First-principles data

tetragonal copper iodide; r²SCAN+D3(BJ); mean electron effective mass 0.23 m_e; vs lab value: CuI (F-43m): electron mass 0.3 m_e (quoted handbook value)